Calculated properties

zinc-blende GaSb (F-43m) by GGA-PBEsol → unit-cell edge length a 6.112 angstrom, D_calc 5.571 g/cc, average nearest-neighbour interatomic distance 2.646 angstrom, average distance from Sb to its 4 nearest neighbors 2.646 angstrom; vs experiment: a = 6.096 Å (300 K), density = 5.62 g/cm³ (298 K)
tungsten disulfide, 2D slab, two layers, parallel, S over S by PBE+D3(BJ) → unit-cell edge length a 3.156 angstrom, average nearest-neighbour interatomic distance 2.410 angstrom, thickness between the outermost atoms 9.828 angstrom, vertical separation of the two layer centers 6.673 angstrom
tetragonal ordered Zn0.5Cd0.5Te (P-4m2) by GGA-PBEsol → unit-cell edge length a 4.429 angstrom, unit-cell parameter c 6.315 angstrom, D_calc 5.805 g/cc, average nearest-neighbour interatomic distance 2.685 angstrom, average distance from Zn to its 4 nearest neighbors 2.648 angstrom
tetragonal Si3GeSn2 (I-4m2) by GGA-PBEsol → unit-cell edge length a 4.129 angstrom, unit-cell parameter c 17.58 angstrom, D_calc 4.369 g/cc, average nearest-neighbour interatomic distance 2.512 angstrom, average distance from Ge to its 4 nearest neighbors 2.454 angstrom
trigonal ordered HfSTe0.5Se0.5 (P3m1) by PBE+D3(BJ) → unit-cell edge length a 3.692 angstrom, unit-cell parameter c 24.38 angstrom, D_calc 7.242 g/cc, average nearest-neighbour interatomic distance 2.617 angstrom, average distance from Hf to its 3 nearest neighbors 2.537 angstrom
GeSb2Se4, 2D slab, two layers, parallel, Se over Sb by rev-vdW-DF2 → unit-cell edge length a 3.995 angstrom, average nearest-neighbour interatomic distance 2.786 angstrom, thickness between the outermost atoms 23.94 angstrom, vertical separation of the two layer centers 13.45 angstrom
orthorhombic ZrPtSi2 (Pmn2_1) by GGA-PBEsol → unit-cell edge length a 4.068 angstrom, lattice constant b 5.748 angstrom, unit-cell parameter c 5.294 angstrom, D_calc 9.190 g/cc, average nearest-neighbour interatomic distance 2.572 angstrom, average distance from Pt to its 7 nearest neighbors 2.566 angstrom
InAlO3, 2D slab, two layers, turned 180°, O over a deeper O by PBE+D3(BJ) → unit-cell edge length a 3.124 angstrom, average nearest-neighbour interatomic distance 1.982 angstrom, thickness between the outermost atoms 12.19 angstrom, vertical separation of the two layer centers 7.367 angstrom
hexagonal WTeSe (P6_3mc) by rev-vdW-DF2 → unit-cell edge length a 3.423 angstrom, unit-cell parameter c 13.58 angstrom, D_calc 9.408 g/cc, average nearest-neighbour interatomic distance 2.617 angstrom, average distance from W to its 6 nearest neighbors 2.647 angstrom
Li2MgGeO4 (C2/m) by GGA-PBEsol → unit-cell edge length a 9.775 angstrom, lattice constant b 2.907 angstrom, unit-cell parameter c 5.061 angstrom, D_calc 4.114 g/cc, average nearest-neighbour interatomic distance 1.963 angstrom, interaxial angle β in the conventional cell 101.2 °
TlGaSeTe, 2D slab, two layers, turned 180°, Te over Ga by PBE+D3(BJ) → unit-cell edge length a 4.066 angstrom, average nearest-neighbour interatomic distance 2.656 angstrom, thickness between the outermost atoms 13.68 angstrom, vertical separation of the two layer centers 8.371 angstrom
Mo2SSeTe2 (P3m1) by rev-vdW-DF2 → unit-cell edge length a 3.383 angstrom, unit-cell parameter c 13.28 angstrom, D_calc 7.041 g/cc, average nearest-neighbour interatomic distance 2.570 angstrom, average distance from Mo to its 6 nearest neighbors 2.608 angstrom
trigonal MoVS2Se2 (P3m1) by PBE+D3(BJ) → unit-cell edge length a 3.214 angstrom, unit-cell parameter c 12.13 angstrom, D_calc 5.645 g/cc, average nearest-neighbour interatomic distance 2.415 angstrom, average distance from Se to its 3 nearest neighbors 2.505 angstrom
hexagonal silicon carbide (P-6m2) by rev-vdW-DF2 → unit-cell edge length a 3.099 angstrom, unit-cell parameter c 6.634 angstrom, D_calc 2.413 g/cc, average nearest-neighbour interatomic distance 1.789 angstrom, average distance from Si to its 3 nearest neighbors 1.789 angstrom; vs experiment: SiC (2H wurtzite, P63mc): density = 3.2 g/cm³ (single crystal, X-ray density, X-ray diffraction)
antifluorite magnesium germanide (Fm-3m) by r²SCAN → unit-cell edge length a 6.354 angstrom, D_calc 3.139 g/cc, average nearest-neighbour interatomic distance 2.751 angstrom, average distance from Ge to its 8 nearest neighbors 2.751 angstrom; vs experiment: a = 6.394 Å (295 K, powder X-ray diffraction), density = 3.091 g/cm³ (CaF2 type, X-ray)
trigonal Cs2PdC2 (P-3m1) by r²SCAN → unit-cell edge length a 5.691 angstrom, unit-cell parameter c 5.275 angstrom, D_calc 4.447 g/cc, average nearest-neighbour interatomic distance 2.239 angstrom, average distance from Pd to its 2 nearest neighbors 2.005 angstrom; vs experiment: a = 5.624, c = 5.298 Å (diffraction)
orthorhombic tungsten aluminum boride (Cmcm) by r²SCAN → unit-cell edge length a 3.202 angstrom, lattice constant b 13.92 angstrom, unit-cell parameter c 3.106 angstrom, D_calc 10.64 g/cc, average nearest-neighbour interatomic distance 2.163 angstrom, avg. NN distance (Al) 2.303 angstrom; vs experiment: a = 3.202, b = 13.906, c = 3.102 Å (single crystal, 293 K, single-crystal diffraction, on the paper's own axes)
ordered GaSe0.5S0.5, 2D slab, two layers, turned 180°, S over a hollow by PBE+D3(BJ) → unit-cell edge length a 3.681 angstrom, average nearest-neighbour interatomic distance 2.410 angstrom, thickness between the outermost atoms 12.51 angstrom, vertical separation of the two layer centers 7.792 angstrom
wurtzite GaN (P63mc) by GGA-PBEsol → unit-cell edge length a 3.181 angstrom, unit-cell parameter c 5.184 angstrom, D_calc 6.120 g/cc, average nearest-neighbour interatomic distance 1.945 angstrom, average distance from Ga to its 4 nearest neighbors 1.947 angstrom; vs experiment: a = 3.19, c = 5.189 Å (wurtzite, 298 K), density = 6.1 g/cm³ (wurtzite, 300 K)
TiAl3-type NbGa3 by GGA-PBE → unit-cell edge length a 3.825 angstrom, unit-cell parameter c 8.796 angstrom, D_calc 7.796 g/cc, average nearest-neighbour interatomic distance 2.705 angstrom, average distance from Nb to its 12 nearest neighbors 2.844 angstrom; vs experiment: a = 3.78, c = 8.71 Å (D022)
CoTe2, sheet, two layers, turned 180°, Te over Co by rev-vdW-DF2 → unit-cell edge length a 3.667 angstrom, average nearest-neighbour interatomic distance 2.537 angstrom, thickness between the outermost atoms 8.632 angstrom, vertical separation of the two layer centers 5.808 angstrom
ordered In0.5Ga0.5Te, 2D slab, two layers, turned 180°, Te over In by r²SCAN+D3(BJ) → unit-cell edge length a 4.182 angstrom, average nearest-neighbour interatomic distance 2.684 angstrom, thickness between the outermost atoms 14.04 angstrom, vertical separation of the two layer centers 8.769 angstrom
monoclinic ordered Al0.5In0.5N (Cm) by GGA-PBE → unit-cell edge length a 12.23 angstrom, lattice constant b 3.334 angstrom, unit-cell parameter c 5.827 angstrom, D_calc 5.362 g/cc, average nearest-neighbour interatomic distance 1.974 angstrom, interaxial angle β in the conventional cell 117.7 °
Sb2SeTe2, 2D slab by PBE+D3(BJ) → unit-cell edge length a 4.157 angstrom, average nearest-neighbour interatomic distance 2.947 angstrom, thickness between the outermost atoms 7.289 angstrom
tungsten dioxide, 2D slab, two layers, turned 180°, O over O by rev-vdW-DF2 → unit-cell edge length a 2.830 angstrom, average nearest-neighbour interatomic distance 2.051 angstrom, thickness between the outermost atoms 7.919 angstrom, vertical separation of the two layer centers 5.440 angstrom
orthorhombic CoCuGaAs (Pmn2_1) by GGA-PBE → unit-cell edge length a 3.361 angstrom, lattice constant b 5.752 angstrom, unit-cell parameter c 5.896 angstrom, D_calc 7.784 g/cc, average nearest-neighbour interatomic distance 2.359 angstrom, average distance from Ga to its 8 nearest neighbors 2.643 angstrom
hafnium diselenide, 2D slab, two layers, parallel, Se over a deeper Se by PBE+D3(BJ) → unit-cell edge length a 3.721 angstrom, average nearest-neighbour interatomic distance 2.669 angstrom, thickness between the outermost atoms 9.274 angstrom, vertical separation of the two layer centers 6.105 angstrom
tin disulfide, 2D slab, two layers, parallel, S over S by PBE+D3(BJ) → unit-cell edge length a 3.660 angstrom, average nearest-neighbour interatomic distance 2.584 angstrom, thickness between the outermost atoms 9.560 angstrom, vertical separation of the two layer centers 6.585 angstrom
BiSbSeTe2, sheet, two layers, turned 180°, Te over Se by PBE+D3(BJ) → unit-cell edge length a 4.211 angstrom, average nearest-neighbour interatomic distance 3.007 angstrom, thickness between the outermost atoms 17.22 angstrom, vertical separation of the two layer centers 10.05 angstrom
molybdenum diselenide, 2D slab by rev-vdW-DF2 → unit-cell edge length a 3.299 angstrom, average nearest-neighbour interatomic distance 2.537 angstrom, thickness between the outermost atoms 3.353 angstrom
MnP-type PdSi (Pnma) by GGA-PBEsol → unit-cell edge length a 5.545 angstrom, lattice constant b 3.452 angstrom, unit-cell parameter c 6.077 angstrom, D_calc 7.680 g/cc, average nearest-neighbour interatomic distance 2.430 angstrom, average distance from Pd to its 10 nearest neighbors 2.650 angstrom; vs experiment: a = 5.599, b = 3.381, c = 6.133 Å (diffraction, on the paper's own axes), density = 7.69 g/cm³
zirconium disulfide, 2D slab, two layers, turned 180°, S over a deeper S by PBE+D3(BJ) → unit-cell edge length a 3.638 angstrom, average nearest-neighbour interatomic distance 2.557 angstrom, thickness between the outermost atoms 8.737 angstrom, vertical separation of the two layer centers 5.818 angstrom